PBEsol run on zincochromite (zinc chromite), (001) biaxial strain, ε = +1.2% (remark: not the ground state) finished: calculated density = 5.364 g/cc, mean nearest-neighbour distance = 1.979 Å, shortest Zn–X distance (X in the first shell) = 1.979 Å, longest center-to-vertex distance in the Zn coordination polyhedron = 1.979 Å, out-of-plane strain normal to (001) = -1.355 %; vs expt.: unstrained ZnCr2O4 (Fd-3m): density = 5.29 g/cm³ (298 K)
PBEsol run on CaZn3O4 (R3m) finished: hole effective mass (harmonic mean over directions) = 0.995 m₀
HSE06 run on RuO4 (ruthenium tetroxide) (C2/c) finished: theoretical bandgap energy = 3.47 eV
PBE run on Sc2InGaO6 (Cm) finished: shortest In–X distance (X in the first shell) = 2.044 Å, longest center-to-vertex distance in the In coordination polyhedron = 2.298 Å
PET-OMAD-S (machine-learned potential) run on Co3NiGe4 (R3), (0001) biaxial strain, ε = +0.8% finished: elastic strain energy = 1.400 meV atom⁻¹, average in-plane normal stress (+ tensile, − compressive) = 2.300 GPa
PBE0@PBE run on h-boron nitride (remark: doubtful: the step to a band edge, which was taken from another method's bands, may not hold here) finished: theoretical bandgap energy = 5.53 eV; vs expt.: band gap = 6.4 eV (hexagonal, approximate)
PBE+D3(BJ) run on NbW3S2Se6 (Pm) finished: calculated density = 8.427 g/cc, mean nearest-neighbour distance = 2.499 Å, lattice parameter a = 5.682 Å, length of lattice vector b = 3.280 Å, length of lattice vector c = 12.50 Å, β angle of the conventional unit cell = 90.01 °
PBEsol run on WTe2 (tungsten ditelluride), two-dimensional structure finished: work function Φ = 4.43 eV
PET-OMAD-S (machine-learned potential) run on YScAl2N4 (Pmm2), -2.25% biaxial strain in the (100) plane, other dimensions held finished: elastic strain energy = 18.47 meV atom⁻¹, average in-plane normal stress (+ tensile, − compressive) = -12.87 GPa
MACE-MPA-0 (machine-learned potential) run on TiTaNb2Co8 (R3m), biaxially strained by +3% in the (0001) plane, cell otherwise fixed finished: elastic strain energy = 31.77 meV atom⁻¹, average in-plane normal stress (+ tensile, − compressive) = 12.43 GPa
LDA run on TiNiGe2Si2 (C2), P = 5 GPa finished: atomic volume = 13.3 Å³ per atom
AM05 run on NaLiV4O8 (F-43m), keeping the NaLiTi4O8 lattice finished: magnetic moment per atom = 0.42 Bohr magnetons per atom
revPBE run on tetragonal lead titanate (P4mm), +1.5% uniaxial strain parallel to [110] finished: atomic volume = 14.8 Å³ per atom; vs expt.: unstrained PbTiO3 (P4mm): volume = 12.68 Å³/atom (298 K, diffraction)
HSE06 run on ordered Ti0.25Zr0.75O2 (I4/mmm), P = 6 GPa finished: theoretical direct band gap = 3.397 eV
PBE run on SrCaMn2Bi4 (P4mm), +2.4% [100] uniaxial strain, lateral dimensions fixed (remark: not the ground state) finished: mean nearest-neighbour distance = 3.115 Å, shortest Mn–X distance (X in the first shell) = 2.842 Å, longest center-to-vertex distance in the Mn coordination polyhedron = 2.863 Å
PBEsol run on CaZnSeTe (R3m) finished: lowest optical phonon frequency at Γ (imaginary shown as negative) = 49.18 cm^-1